First-principles data

At the r2SCAN+rVV10 level, Na$_{3}$P$_{2}$SbSr$_{3}$ (space group #189) shows a volume of 27 Å3/atom. At the DFT-r2SCAN level, La3Ce2PuN6 (space group C2/m) shows a Drude plasma energy ħΩ_p of 2.64 eV, a square root of the mean-square Fermi velocity of 2.92 ×10⁵ m/s, a ρ$_{0λ}$ product of 27.0 ×10⁻¹⁶ Ω m², a lowest free-carrier plasma energy of 2.34 eV, a max. plasma freq. of 2.81 eV and a ρ$_{0λ}$ along the best axis of 22.2 ×10⁻¹⁶ Ω m². At the DFT-r2SCAN level, Ag$_{6}$AlF$_{8}$ (space group #164) shows a ρλ figure of merit along the worst transport axis of 126 ×10⁻¹⁶ Ω m². At the r2SCAN+U level, Ag$_{3}$CuF$_{6}$ (space group #2) shows a formation energy from the elements of -1.4 eV per atom. According to r2SCAN+rVV10, Cs$_{3}$Po$_{2}$Rb (space group #115) has an electron effective mass m* of 0.30 m0. At the DFT-r2SCAN level, Au2SnBi (space group R-3m) shows an unscreened Drude plasma energy of 8.55 eV, a lowest principal unscreened plasma frequency of 8.07 eV, a lowest plasmon energy of 9.78 eV, a Q$_{LSP}$ (−ε′/ε″) at 633 nm of 1.2, a total solar absorptance of an opaque surface of 15 % and a daylight transmittance of a 10 nm film of 15 %. At the DFT-r2SCAN level, Fe3SnGe2 (space group P6/mmm) shows a calculated SOC-corrected band gap of 0.00 eV. According to r2SCAN+rVV10, C$_{14}$H$_{14}$F$_{6}$N$_{2}$O$_{6}$S$_{2}$ (space group #2) has a volume of 10 Å3/atom. Measurements on it find a volume of 10.87 Å³/atom (173 K, diffraction). According to DFT-HSE06, CaCu$_{2}$Ge$_{2}$Mg$_{2}$ (space group #166) has a calculated band gap of 0.0 eV. According to DFT-r2SCAN, Ag$_{4}$AlBa (space group #187) has an absolute value of the nuclear quadrupole coupling constant of aluminum of 2.93 MHz and a highest pure quadrupole resonance frequency of aluminum of 0.880 MHz. According to DFT-r2SCAN, Ba2Pt4Ga3Ge (space group P-4m2) has an average Bader charge of Ba of 1.31 e, an average Bader charge of Pt of -1.09 e, an average Bader charge of Ga of 0.50 e and an average Bader charge of Ge of 0.25 e. According to DFT-r2SCAN, CaMg$_{6}$ (space group #62) has a principal component of the electric field gradient at the calcium site of 0.23 ×10²¹ V/m², a calcium electric field gradient (EFG) asymmetry parameter of 0.58, an absolute value of the nuclear quadrupole coupling constant of calcium of 0.227 MHz and a highest pure quadrupole resonance frequency of calcium of 0.047 MHz. At the DFT-r2SCAN level, AlHf$_{2}$Mn$_{3}$ (space group #194) shows a magnetic moment per atom of 0.0 μB/atom. At the DFT-r2SCAN level, BP$_{2}$Ru$_{3}$Sc$_{3}$ (space group #189) (remark: metallic, and in good metals electrons carry most of the heat) shows a κ$_{e}$ at room temperature (Wiedemann–Franz, PBEsol) of 20 W/m-K, a B/G of 1.59, a speed of longitudinal sound waves of 7.15 km s⁻¹, a transverse speed of sound of 4.18 km s⁻¹, a Debye sound velocity v$_{D}$ of 4.64 km s⁻¹, a Debye temperature of 572 K and a minimum lattice thermal conductivity of 1.5 W/m-K. According to r2SCAN+rVV10, C$_{3}$N (space group #65) has a dip position in the reflection spectrum of 470 nm and a reflectance at the local minimum of the reflection spectrum of 15 %. According to DFT-r2SCAN, Sc3BSb (space group Pm-3m) has an occupation n_5p per Sb atom of 4.0 and an occupied Sb 5p band center relative to the Fermi level of -3.55 eV. At the r2SCAN+U level, CuNiPdO4 (space group Imma) shows a formation energy relative to the convex hull of 25 meV per atom and a D$_{calc}$ of 6.46 g/cc. According to DFT-r2SCAN, GaIrNiTa (space group #119) has an elastic stiffness constant C$_{11}$ of 291 GPa, an elastic stiffness constant C$_{12}$ of 186 GPa, an elastic stiffness constant C$_{13}$ of 211 GPa, an elastic stiffness constant C$_{33}$ of 336 GPa, an elastic stiffness constant C$_{44}$ of 110 GPa and an elastic stiffness constant C$_{66}$ of 84.9 GPa. At the DFT-r2SCAN level, CaGaIO$_{6}$ (space group #163) shows an effective mass of conduction electrons within the a–b plane of 0.55 m0 and an effective electron mass in the c direction of 0.77 m0. At the DFT-HSE06 level, C$_{13}$H$_{15}$NO$_{4}$Zn (space group #2) shows a calculated band gap of 3.1 eV. According to r2SCAN+rVV10, BiScTeY (space group #160) has a ratio of absorption cross-section to particle volume for a small sphere suspended in water at wavelengths of 400 to 700 nm of 12 μm²/μm³ and a ratio of absorption cross-section to particle volume for a small sphere suspended in water at wavelengths of 700 to 1350 nm of 5.9 μm²/μm³. At the r2SCAN+U level, NiO$_{9}$Se$_{3}$ (space group #9) shows a formation energy from the elements of -0.8 eV per atom. According to DFT-r2SCAN, Ni6Cu3Al (space group P21/m) has a magnetic moment per atom of 0.2 μB/atom. According to r2SCAN+rVV10, Bi$_{3}$Ni (space group #62) has an occupation n_3d per Ni atom of 8.9, an occupied Ni 3d band center relative to the Fermi level of -2.24 eV, an occupation n_6s per Bi atom of 1.9, an occupied Bi 6s band center relative to the Fermi level of -11.12 eV, an occupation n_6p per Bi atom of 3.1 and an occupied Bi 6p band center relative to the Fermi level of -3.22 eV.